Computed values

| Formula | Space group | Case | Functional | Remark | Result | observed |
|---|---|---|---|---|---|---|
| InGaAlAs3 | P3m1 | (11-20) surface, 4.2 Å film | revPBE+D3(BJ) | - | ionization energy 5.2 eV | - |
| Ga₃InSe₃S | No. 156 | - | LDA | - | calculated widest gap near the Fermi level 0.543 eV; calculated gap between filled and empty levels 0.543 eV | - |
| (001)-oriented WGeSi surface | No. 63 | 11.5 Å slab | rSCAN | doubtful: it includes the strain energy of another functional's geometry | surface energy 2.1 J/m2 | - |
| AlGa₂In₂P₅ | No. 160 | - | PBE | without LO-TO splitting | highest zone-center phonon frequency 434 cm-1 | - |
| (112̄0)-oriented ordered Cd₀.₂Zn₀.₈Te surface | No. 160 | 8.7 Å slab | PBEsol | - | electron affinity 3.5 eV | - |
| Al₄Ga₄P₅As₃ | No. 1 | V_Ga× (site 1 of 4), 32 atoms/cell | PBE | doubtful: the moment doesn't fit the electron count, so bands are partly filled on this k-mesh | net spin moment of the cell 0.674 μB; largest spin moment on one atom 0.151 μB | - |
| Ga₄In₂SeS₅ | - | two-dimensional (2D) nanosheet | PBE | - | ionization energy 6.1 eV | - |
| CrSiTe₃ | - | Cr_Si× in a sheet, relative to the pure elements, supercell of 30 atoms | LDA | doubtful: it includes the strain energy of another functional's geometry | formation energy 1.7 eV | - |
| PtZrSi₂ | No. 31 | - | PBE | without LO-TO splitting | highest zone-center phonon frequency 340 cm-1 | - |
| TiO₂(B) | No. 12 | (100) face, 11.8 Å slab | LDA | doubtful: it includes the strain energy of another functional's geometry | surface energy 1.0 J/m2 | TiO2 (rutile, P42/mnm): mean surface energy 2.2 J/m² (surface enthalpy) |
| W₃S₄Se₂ | No. 8 | - | r²SCAN+rVV10 | doubtful: it includes the strain energy of another functional's geometry | formation energy -0.8 eV/atom | - |
| HfPdSi | Pnma | (010) surface, 3.8 Å film | PBEsol | - | surface energy 2.2 J/m2 | - |
| (112̄0)-oriented C₂Si surface | No. 156 | 5.9 Å slab | HSE03 | - | electron affinity 4.5 eV | - |
| ZnCdMgO₃ | No. 156 | Li_Mg, 1/4 substitution | HSE06 | - | calculated widest gap near the Fermi level 1.839 eV; calculated gap between filled and empty levels 0.000 eV | - |
| NbTiCN | No. 2 | V_Ti×, 32 atoms/cell | PBEsol | - | density of states within about 0.4 eV of the Fermi level 0.316 states/eV per atom | - |
| ZrHfCa₂Te₆ | No. 14 | - | PBEsol | - | volume 30 Å³/atom | - |
| GaInPSb | No. 160 | Inᵢ×, relative to the pure elements, supercell of 28 atoms | PET-OMAD-S (machine-learned potential) | - | formation energy 1.2 eV | - |
| ScTi2N3 | Immm | - | BLYP | doubtful: it includes the strain energy of another functional's geometry | formation energy -2.0 eV/atom | - |
| (010)-oriented baddeleyite-type NbNO surface | - | 10.0 Å slab | HSE06@PBE | - | calculated smallest direct gap 1.931 eV | NbNO (P21/c): optical gap 2.1 eV (at an unstated temperature, on a film) |
| (112̄0)-oriented ordered AlP₀.₅As₀.₅ surface | No. 156 | 9.9 Å slab | PBE | - | surface energy 0.7 J/m2 | - |
| In₂AuAgO₄ | No. 187 | - | PBE+D3 | doubtful | density of states within about 0.2 eV of the Fermi level 0.074 states/eV per atom | - |
| chalcopyrite MgSiP2 | I-42d | neutral P vacancy, 32-atom cell | PBEsol | - | net spin moment of the cell 0.924 μB; largest spin moment on one atom 0.088 μB | - |
| (110)-oriented chalcopyrite MgSiN₂ surface | No. 122 | 8.2 Å slab | r2SCAN | - | electron affinity 2.6 eV | - |
| MgCdGa4O8 | R3m | - | MACE-MPA-0 (machine-learned potential) | - | shear modulus (Hill average) 55.95 GPa; Young's modulus (Hill average) 149.9 GPa; elastic constant C11 252.0 GPa; elastic constant C12 122.3 GPa; elastic constant C13 99.71 GPa; elastic constant C33 252.7 GPa | - |